formula; space group; case; observed; method; result
Zn2SnSiO6; R3; -; -; rigid-ion Morse (force field); "Hill-averaged shear modulus GH 95.82 GPa; Young's modulus (Voigt–Reuss–Hill average) 250.7 GPa; C11 372.3 GPa; C12 146.9 GPa; C13 135.3 GPa; C33 378.8 GPa"
zinc tin nitride; R3m; -; -; DFT-PBEsol; V/N 14 Å³ per atom
CaFe2HfO6; R32; -; -; DFT-PBEsol; V/N 10 Å³ per atom
Pb3Zr2TiO9; Pm; -; -; SevenNet-0+D3(BJ) (machine-learned potential); V/N 14 Å³ per atom
RbFeSnO4; P31c; -; -; PBE+U; largest single-site spin moment (m_max) 4.220 Bohr magnetons
zincblende chromium monoselenide; -; -; -; DFT (LDA); magnetization M 2.0 μB per atom
Cd2Zn2SeSTe2; P3m1; -; -; PET-OMat-S (machine-learned potential); V/N 29 Å³ per atom
NaSbTe2; R-3m; uniaxially strained by +3.6% along [0001]; unstrained NaSbTe2 (alloy, Fm-3m): band gap = 0.47 eV; HSE06@PBE; calculated band-gap energy 1.2 eV
Pd8Ge3Si; P-6m2; keeping the Ni8Ge3Si lattice; -; DFT-r2SCAN; "mean nearest-neighbour distance 2.353 Å; average distance from the Pd site to the atoms in its nearest-neighbour shell 2.550 Å"
NbW2Mo; Pm; under 6 GPa; -; DFT-r2SCAN; V/N 16 Å³ per atom
YSc2InN4; I-4m2; -; -; DFT-PBEsol; "a 4.628 Å; cell parameter along the c axis 9.241 Å; calculated density 5.867 g cm⁻³; mean nearest-neighbour distance 2.241 Å; distance from yttrium to the closest atom in its first coordination shell 2.317 Å; longest Y bond length in the first coordination shell 2.389 Å"
RbAgVO3; Cmcm; -; -; PBE+U; "a 6.176 Å; b 11.30 Å; cell parameter along the c axis 5.579 Å"